DFT results

Crystal & Space group & Method & Cell volume per atom [A^3/atom] & measured \\
\hline
SnGaSr$_{2}$P & P2$_{1}$/m & r2SCAN+rVV10 & 30.2 & - \\
Ba3Mn2ScO9 & P63/mmc & r2SCAN+U & 13.3 & - \\
GaSc$_{8}$Te$_{3}$ & Pm & r²SCAN & 23.4 & - \\
Pb$_{3}$Pt$_{2}$PdLa$_{3}$ & P$\bar{6}$2m & r²SCAN & 25.0 & - \\
C$_{4}$H$_{10}$AuO$_{2}$PSe$_{2}$ & Iba2 & r2SCAN+rVV10 & 11.7 & - \\
TiCu3Al2 & P63/mmc & r²SCAN & 13.5 & - \\
AlSr$_{3}$P$_{3}$ & Pnma & r2SCAN+rVV10 & 26.1 & - \\
V$_{5}$P$_{2}$N & Pbam & r²SCAN & 11.4 & - \\
Ag$_{2}$CuMg & I$\bar{4}$m2 & r²SCAN & 16.0 & - \\
C2H9N4NaO3S & P-1 & r2SCAN+rVV10 & 9.7 & volume = 10.42 Å³/atom (296 K, diffraction) \\
Pb$_{2}$Cs$_{3}$Br$_{9}$ & P$\bar{3}$m1 & r2SCAN+rVV10 & 36.6 & - \\
Zn$_{2}$Au$_{5}$Sr$_{5}$ & C2/m & r²SCAN & 27.3 & - \\
alpha-NbO$_{5}$P & - & r²SCAN & 12.1 & volume = 11.97 Å³/atom (298 K, diffraction) \\
Al$_{2}$Au$_{2}$Nd & P4/nmm & r²SCAN & 20.2 & - \\
Ti9Ta4Al11 & Cmmm & r²SCAN & 16.4 & - \\
TlGe$_{2}$Se$_{4}$ & Cm & r2SCAN+rVV10 & 28.4 & - \\
juangodoyite Na$_{2}$CuC$_{2}$O$_{6}$ & - & r2SCAN+U & 11.5 & volume = 11.61 Å³/atom (diffraction) \\
AcRbGeO$_{4}$ & P2$_{1}$/m & r²SCAN & 19.4 & - \\
FeV$_{3}$ & P4/mmm & r²SCAN & 12.7 & - \\
CuKRbCl$_{4}$ & P2$_{1}$/m & r2SCAN+U+rVV10 & 27.7 & - \\
Ga2SeS2 & Cc & r²SCAN & 23.1 & - \\
In$_{2}$TlNaI$_{8}$ & I$\bar{4}$m2 & r2SCAN+rVV10 & 46.6 & - \\
K2CeThTe4 & P2/m & r2SCAN+rVV10 & 36.8 & - \\
CuCo$_{2}$Fe$_{3}$P$_{6}$O$_{24}$ & P1 & r2SCAN+U & 11.8 & - \\